Computed values

hexagonal AuIn6Ge2 (P-62m) by r²SCAN => electric field gradient Vzz at Au 3.28 ×10²¹ V/m², ηQ(Au) 0.00, absolute value of the nuclear quadrupole coupling constant of gold 43.4 MHz, Au NQR frequency ν_NQR (highest line) 21.7 MHz
PbB2O3F2 (P31m) by GW (G₀W₀@r2SCAN) => calculated minimum direct energy gap 8.39 eV, renormalisation factor Z at the valence-band maximum 0.82, calculated SOC-corrected band gap 7.57 eV, calculated Eg^dir (with SOC) 7.71 eV
hexagonal Ta2V3Si (P6_3/mmc), neutral vacancy on the tantalum sublattice (v(Ta)), Ta-rich conditions by r²SCAN (remark: ends as V on Ta's site beside a vacancy of V) => ΔM_net 0.0 Bohr magnetons
CaIrIn6 (P4/mmm), 193Ir Mössbauer spectrum by r²SCAN => Ir quadrupole splitting -0.24 mm/s, electric field gradient Vzz at Ir -1.54 ×10²¹ V/m², ηQ(Ir) 0.00
cubic bismuth orthosilicate (100)/tetragonal calcium molybdate (001) interface by r2SCAN+rVV10 => work of separation (WoS) 0.56 J m⁻², interface dipole (ID) -0.31 eV
monoclinic LaGaSe2 (Pm) by r2SCAN+rVV10 => La a-axis RMS displacement at 298 K 0.074 Å, root mean square displacement (RMSD) of La along the crystallographic b axis at 298 K 0.076 Å, root-mean-square displacement of lanthanum along the c axis at 298 K 0.082 Å, Ga a-axis RMS displacement at 298 K 0.128 Å, root mean square displacement (RMSD) of Ga along the crystallographic b axis at 298 K 0.102 Å, root-mean-square displacement of gallium along the c axis at 298 K 0.094 Å
monoclinic C7H14AgF3O3S4Si (P2_1) by r2SCAN+rVV10 shifted to the HSE06 gap => direct absorption onset at α = 10 μm⁻¹ 5.82 eV
half-Heusler ZrNiSn (F-43m), at the r2SCAN geometry by G₀W₀@r2SCAN, plus r2SCAN's shift by spin-orbit coupling => calculated minimum direct energy gap 1.17 eV; vs expt.: smallest direct gap = 1.0 eV (half-Heusler, single crystal, optical reflectivity with Kramers-Kronig analysis)
tetragonal Mn2PdPt9 (P4/mmm) by r2SCAN + spin-orbit coupling => Mn orbital magnetic moment (spin quantization axis along c) 0.031 Bohr magnetons, Mn orbital moment for magnetization along the a axis 0.034 Bohr magnetons
monoclinic LaIrF7 (P2_1/c) by r²SCAN => abs(m_spin) on Ir (SOC) 0.05 Bohr magnetons
tetragonal CoPt3 (P4/mmm) by r2SCAN + spin-orbit coupling => Co orbital magnetic moment (spin quantization axis along c) 0.085 Bohr magnetons, Co orbital moment for magnetization along the a axis 0.045 Bohr magnetons
hexagonal Nb4AuC3 (P6_3/mmc) by r²SCAN => electric field gradient Vzz at Au -34.1 ×10²¹ V/m², ηQ(Au) 0.00, absolute value of the nuclear quadrupole coupling constant of gold 451 MHz, Au NQR frequency ν_NQR (highest line) 225 MHz
tetragonal Cs4HgCl6 (P4/mnc) by r2SCAN+rVV10 => electric field gradient Vzz at Hg -42.2 ×10²¹ V/m², ηQ(Hg) 0.00
tetragonal CaAu2O4 (I4_1/a) by r²SCAN => electric field gradient Vzz at Au 10.6 ×10²¹ V/m², ηQ(Au) 0.92
IrxTi1−xO2 (x = 0.25) (P4_2/mnm), randomly mixed alloy by r²SCAN => E_f -2.7 eV atom⁻¹
ferroelectric BaAl2O4, oxygen-site chlorine (ClO), 6c site (0.18, 0.68, 0.74), most favorable growth conditions for this defect by r2SCAN with HSE06 band edges => defect formation energy E^f for a mid-gap Fermi level 0.85 eV
2D heterostructure bismuth selenide/tin diselenide by r2SCAN+rVV10 => interfacial dipole shift 0.006 eV
trigonal ordered Mg0.8Cd0.2S (P3m1), free holes by r2SCAN + spin-orbit coupling => maximum S²σ/τ at 300 K 3.5 ×10¹⁰ W/(m K² s), maximum S²σ/τ at 600 K 8.1 ×10¹⁰ W/(m K² s), maximum S²σ/τ at 900 K 14 ×10¹⁰ W/(m K² s)
tetragonal VFe2Al5 (I4/mmm) by r2SCAN + spin-orbit coupling => Fe orbital magnetic moment (spin quantization axis along c) 0.054 Bohr magnetons, Fe orbital moment for magnetization along the a axis 0.057 Bohr magnetons
tetragonal Y5Os4Ge10 (P4/mbm) by r²SCAN => electric field gradient Vzz at Os -9.32 ×10²¹ V/m², ηQ(Os) 0.85, absolute value of the nuclear quadrupole coupling constant of osmium 194 MHz, Os NQR frequency ν_NQR (highest line) 108 MHz
BaMgP (P4/nmm) by r2SCAN+rVV10 => DOS(EF) 0.31 per eV per atom, band-structure Sommerfeld coefficient γ_band 2.22 mJ/(mol K²)
Y2WO6 (P2/c), holes by HSE06 + spin-orbit coupling (remark: The holes are so heavy that they may hop rather than move in bands, which the calculation assumes) => maximum S²σ/τ at 300 K 12 ×10¹⁰ W/(m K² s), maximum S²σ/τ at 600 K 15 ×10¹⁰ W/(m K² s), maximum S²σ/τ at 900 K 15 ×10¹⁰ W/(m K² s)
Ba6Te5Se (C2/m) by HSE06 + spin-orbit coupling => electrical conductivity per relaxation time σ/τ of the undoped material in its most conductive direction at 900 K 2.5e-05 ×10¹⁸ per Ω m s, electrical conductivity divided by relaxation time (undoped, second-best conducting axis, 900 K) 2.5e-05 ×10¹⁸ per Ω m s, undoped σ/τ along the least conducting axis at 900 K 2.4e-05 ×10¹⁸ per Ω m s
rhombohedral Cr2Ru2N (R-3m) by r2SCAN + spin-orbit coupling => magnetocrystalline anisotropy coefficient 0.21 MJ/m³, magnetic anisotropy ΔE 0.038 meV per magnetic atom
a-Bi–Hf–Ta–O (20.7 at.% Bi, 8.6 at.% Hf, 6.4 at.% Ta and 64.3 at.% O) by r²SCAN (remark: a learned potential made the glass) => static dielectric constant 28.820
CaRuIrGa2 (P4/nmm) by r2SCAN + spin-orbit coupling => Ru orbital magnetic moment (spin quantization axis along c) 0.103 Bohr magnetons, Ru orbital moment for magnetization along the a axis 0.065 Bohr magnetons
tetragonal MoMnRh14 (P4/mmm) by r²SCAN => electric field gradient Vzz at Mo -1.40 ×10²¹ V/m², ηQ(Mo) 0.00, absolute value of the nuclear quadrupole coupling constant of molybdenum 0.747 MHz, Mo NQR frequency ν_NQR (highest line) 0.224 MHz, electric field gradient Vzz at Mn 0.78 ×10²¹ V/m², ηQ(Mn) 0.00
tetragonal CaIr4B4 (P4_2/n) by r²SCAN => electric field gradient Vzz at Ir 12.9 ×10²¹ V/m², ηQ(Ir) 0.70
Re3Ta on amorphous SiO2 by r²SCAN (remark: a learned potential made the glass) => W_sep (unrelaxed) 1.894 J m⁻²
monoclinic Ba8PdP2 (C2/m) by r²SCAN => total magnetic moment per atom 0.0 μB/atom
WMoS4 (P-6m2) by r2SCAN + spin-orbit coupling (remark: The undoped crystal's own electrons and holes change the coefficient by 10 μV/K or more up to 10¹⁸ per cm³ at 900 K, and the second set's often at heavier doping and lower temperature too. Those values hang on the gap, and on giving electrons and holes the same relaxation time. r2SCAN usually makes a gap too narrow. HSE06 gives these bands a gap of 1.34 eV) => Seebeck coefficient along c at zero doping and T = 900 K 26 uV/K
rhombohedral CaMgTe2 (R-3m), mobile electrons by HSE06 + spin-orbit coupling => maximum S²σ/τ at 300 K 14 ×10¹⁰ W/(m K² s), maximum S²σ/τ at 600 K 48 ×10¹⁰ W/(m K² s), maximum S²σ/τ at 900 K 87 ×10¹⁰ W/(m K² s)